DFT results

1. ZrVRu2 in P4/mmm, tetragonal: DFT-LDA volume 14.7 Å³ per atom
2. NaCuC2 in P4/mmm, tetragonal: HISS+SOC volume 17.5 Å³ per atom
3. RuCu3Al4 in Cmmm, orthorhombic: r²SCAN volume 13.0 Å³ per atom
4. Hf4SnPbAs6 in I-42m, tetragonal: rMS-RPBEl volume 20.3 Å³ per atom
5. ordered Mg0.5Cd0.5SnSb2 in I-4, tetragonal: HISS volume 34.2 Å³ per atom
6. NiAs-type baria in P63/mmc, hexagonal, +1.2% axial strain in the [1-100] direction: SG4 volume 19.9 Å³ per atom
7. ordered Sc0.5Al0.5N in R3m, rhombohedral: DFT-LDA volume 12.0 Å³ per atom
8. zinc monoselenide (ZnSe) in P42/mnm, tetragonal: HSE volume 24.4 Å³ per atom; vs expt.: ZnSe (F-43m): volume = 22.76 Å³/atom (diffraction)
9. Cs4HgP2 in R-3m, rhombohedral: r²SCAN volume 45.4 Å³ per atom
10. Ba2AgAuSb2 in Pc: HISS volume 31.6 Å³ per atom
11. PdAl6Ge2 in P-62m, hexagonal: r²SCAN volume 16.7 Å³ per atom
12. TaVCu6Zn4 in I4/mmm, at 15 GPa: GGA-PBEsol volume 11.7 Å³ per atom
13. ordered ZrMoAl0.75Ga0.25 in Amm2, orthorhombic: PET-OMat-S (machine-learned potential) volume 18.3 Å³ per atom
14. AgSn2 in R-3m: r²SCAN+rVV10 volume 24.9 Å³ per atom
15. barium diazenide (BaN2) in C2/c, monoclinic: GGA-PBEsol volume 17.8 Å³ per atom; vs expt.: volume = 18.37 Å³/atom (295 K, diffraction)
16. Be2Cd3Se5 in R3m, rhombohedral: HSE volume 24.0 Å³ per atom